Computed values

LDA (VWN) run on BiCrI6 (C2) finished: reciprocal of the direction-averaged inverse hole effective mass = 2.015 m_e, largest atomic spin magnetic moment = 2.885 μ_B
DFT (r2SCAN) run on NaC9H7O7 (P-1), -0.5% uniaxial strain along [001] (remark: doubtful: two programs disagree under PBEsol) finished: a = 7.084 Å, unit cell dimension b = 7.083 Å, longest O bond length in the first coordination shell = 1.475 Å [expt.: NaC9H7O7 (P-1): a = 7.053, b = 7.124, c = 10.566 Å (single crystal, 296 K, single-crystal X-ray diffraction, on the paper's own axes)]
r2SCAN+D3(BJ) run on Pt2PdSe6 (P-31m), +2.25% shear strain between [11-20] and [1-100] finished: density of states within about 0.2 eV of the Fermi energy = 0.238 states/eV per atom, ΔE vs. the undeformed cell = 1.866 meV atom⁻¹, stress in shear = 1.300 GPa
PET-MAD-S 1.6 (machine-learned potential) run on tetragonal Al3Pd4La2Si (P-4m2) finished: cell volume per atom = 19.3 A^3/atom
PET-OMat-S (machine-learned potential) run on orthorhombic YAlCo (Pnma) finished: cell volume per atom = 18.0 A^3/atom
DFT (PBEsol) run on BaSrPt2Al3 (Cm) finished: cell volume per atom = 22.6 A^3/atom
HSE06+BSE run on rhombohedral Hf2BiKO6 (R3) finished: R at 589 nm = 14.50 %, refractive index at 589 nm = 2.230
vdW-DF run on CoPd (Pmma) finished: net spin moment = 1.10 μB/atom [expt.: CoPd (phase not stated): saturation moment per atom = 1.16 μB]
WC run on monoclinic BaSCl (C2/m) finished: formation enthalpy = -1.96 eV per atom
DFT (r2SCAN) run on monoclinic NiCo4Pd3 (Pm) finished: density of states within about 0.2 eV of the Fermi energy = 0.811 states/eV per atom, spin polarization near the Fermi level = -68.68 %, largest atomic spin magnetic moment = 2.091 μ_B
OFR2 run on cubic Co2O3 (cobalt(III) oxide) (Ia-3), on the lattice of Mn2O3 (remark: doubtful: the cell isn't fully relaxed) finished: density of states within about 0.4 eV of the Fermi energy = 0.438 states/eV per atom, spin polarization near the Fermi level = -19.92 %, largest atomic spin magnetic moment = 1.822 μ_B
DFT (PBEsol) run on orthorhombic In2Au4SbBi (Cccm) finished: ΔE relative to the Fmmm configuration = 9.696 meV atom⁻¹
DFT (PBEsol) run on USb (Fm-3m) finished: density of states within about 0.2 eV of the Fermi energy = 3.694 states/eV per atom, mean Fermi velocity ⟨vF⟩ = 0.898 10⁵ m/s, spin polarization near the Fermi level = 86.14 %, largest atomic spin magnetic moment = 2.244 μ_B [expt.: ordered moment = 2.85 μB (for U)]
MACE-MPA-0 (machine-learned potential) run on cubic AlNiMnNb (F-43m), on the lattice of NbMnIrAl finished: compression modulus = 94 GPa
SevenNet-0 (machine-learned potential) run on rhombohedral CuBa2O2F (R-3m) (remark: without LO-TO splitting) finished: highest-frequency Γ mode without LO–TO splitting = 626 cm⁻¹
DFT (r2SCAN) run on ilmenite-type manganese metagermanate (R-3) finished: largest atomic spin magnetic moment = 4.507 μ_B [expt.: ordered moment = 4.6 μB (for Mn, 4.2 K, time-of-flight neutron powder diffraction)]
GFN1-xTB (tight binding) run on CaMgTi4O8 (Amm2) finished: cell volume per atom = 8.2 A^3/atom
PBEsol+DMFT run on tetragonal Al3Cu2Ni2 (I4mm) finished: maximum long-time d-shell magnetic moment in the paramagnetic phase = 0.048 μ_B, max. instantaneous d moment = 0.933 μ_B, quasiparticle mass enhancement factor m*/mb = 1.118
DFT (PBEsol) run on hexagonal GaMg2 (P-62c), at 8 GPa (remark: doubtful) finished: a = 7.477 Å, length of lattice vector c = 6.425 Å, shortest center-to-vertex distance in the Ga coordination polyhedron = 2.651 Å [expt.: GaMg2 (hexagonal, P-62c) at ambient pressure: a = 7.861, c = 6.958 Å]
DFT (PBEsol) run on orthorhombic Sn2Mo (Fddd) finished: cell volume per atom = 20.4 A^3/atom
GW (G0W0@r2SCAN) run on Ga4SbAs3 (Cmc21) finished: calculated energy gap = 1.01 eV [expt.: GaAs0.75Sb0.25 (alloy, F-43m): band gap = 1.08 eV (film, 300 K, photoemission)]
HSE12 run on NbW3Se7Te (P3m1), -1.5% uniaxial strain along [1-100] finished: density of states within about 0.4 eV of the Fermi energy = 0.192 states/eV per atom
DFT (r2SCAN) run on Sc4Ag2MgAl (R-3m) finished: density of states within about 0.2 eV of the Fermi energy = 0.833 states/eV per atom
DFT (r2SCAN) run on orthorhombic AuC2N3 (Cmcm) (remark: doubtful) finished: formation enthalpy = 0.36 eV per atom
rVV10 run on tetragonal XeBr4 (I4/m), at 4 GPa finished: second-order elastic constant C33 = 57.03 GPa, second-order elastic constant C44 = 10.21 GPa, Poisson's ratio (Voigt–Reuss–Hill average) = 0.304
rev-vdW-DF2 run on trigonal Mo3VSe7Te (P3m1) finished: cell volume per atom = 20.9 A^3/atom
DFT (r2SCAN) run on orthorhombic Sn2Cu3Pd3 (Pmmm), on the lattice of Ni3Cu3Sn2 finished: compression modulus = 284 GPa
optPBE-vdW run on tetragonal PbGe9 (I-4m2), -0.5% biaxial strain in the (100) plane finished: density of states within about 0.2 eV of the Fermi energy = 0.075 states/eV per atom
hybrid DFT (HSE06) run on CoRu (P-3m1), on the lattice of CoFe finished: calculated energy gap = 0.00 eV
DFT-LDA run on Cd2HgZnS4 (Pm) finished: cell volume per atom = 23.0 A^3/atom
hybrid DFT (HSE06) run on rhombohedral HgAsP (R3m) (remark: doubtful: it includes the strain energy of another functional's geometry) finished: formation enthalpy = 0.06 eV per atom
hybrid DFT (HSE06) run on Al5BNP3As2 (Pm) finished: calculated energy gap = 0.62 eV